DFT results

- Ge13Si (space group R3m, #160), (10-10) biaxial strain, ε = +1.5%: DFT-PBEsol energy relative to the unstrained cell 4.666 meV/atom, mean in-plane stress, positive in tension 2.085 GPa
- HgAs2O6 (space group P-31m, #162), (0001) biaxial strain, ε = +2.25%: DFT-PBEsol lattice constant a 5.017 Å, lattice constant c 4.901 Å, density 6.938 g/cm³, mean distance to the nearest neighbour 1.930 Å, shortest distance from As to its first shell of neighbours 1.873 Å, longest distance from As to its first shell of neighbours 1.873 Å; vs observed: unstrained HgAs2O6 (P-31m): a = 4.85, c = 4.985 Å (293 K, diffraction)
- Si2P2O (space group Cmc2_1, #36), (001) biaxial strain, ε = +2%: hybrid DFT (HSE06) theoretical band gap 2.4 eV
- SnPbF2Cl2 (space group P4mm, #99): DFT-PBEsol mean electron effective mass 0.44 m_e
- NiCoSi4 (space group P4/mmm, #123): DFT-PBE volume 13 Å³/atom
- Zn2CdMg2O5 (space group R3m, #160): MACE-MPA-0 (machine-learned potential) elastic constant C44 29.91 GPa, Poisson's ratio (Hill average) 0.345, longitudinal speed of sound in a polycrystal 5.740 km/s, transverse speed of sound in a polycrystal 2.793 km/s, elastic Debye temperature 395.9 K
- NbSi7C8 (space group P3m1, #156): DFT (LDA) formation energy -0.1 eV/atom
- L12 SnMg3: DFT (LDA) density of states within about 0.2 eV of the Fermi level 0.386 states/eV per atom, mean Fermi velocity 9.777 10⁵ m/s, shear modulus (Hill average) 29.61 GPa, Young's modulus (Hill average) 74.72 GPa, elastic constant C11 95.25 GPa, elastic constant C12 30.78 GPa
- RuO2 (space group Pa-3), at 3 GPa: PET-OMAD-S (machine-learned potential) volume 9 Å³/atom; vs observed: RuO2 (P42/mnm) at ambient pressure: volume = 10.46 Å³/atom (diffraction)
- GeSiO4 (space group P2_1, #4), (100) biaxial strain, ε = -3.6%: rigid-ion Morse (force field) mean in-plane stress, positive in tension -0.323 GPa
- rock-salt PbSe (space group Fm-3m), at 0.5 GPa: GFN1-xTB (tight binding) volume 26 Å³/atom; vs observed: PbSe (Fm-3m) at ambient pressure: volume = 28.71 Å³/atom (diffraction)
- Sn3WS8 (space group R-3m, #166), (0001) biaxial strain, ε_∥ = -2.4%, ε_⊥ = 0: DFT-PBE density of states within about 0.4 eV of the Fermi level 0.388 states/eV per atom
- AlInCu2O4 (space group C2/m, #12): DFT (LDA) formation energy -1.8 eV/atom
- AlGaBN3 (space group P3m1, #156): DFT-PBEsol formation energy -0.8 eV/atom
- TiZrN2 (space group P4/mmm, #123): DFT-PBE density of states within about 0.2 eV of the Fermi level 0.422 states/eV per atom, mean Fermi velocity 7.255 10⁵ m/s
- ZnCd5S6 (space group R3, #146), (0001) biaxial strain, ε_∥ = -3%, ε_⊥ = 0: Stillinger-Weber (force field) energy relative to the unstrained cell 21.64 meV/atom, mean in-plane stress, positive in tension -5.145 GPa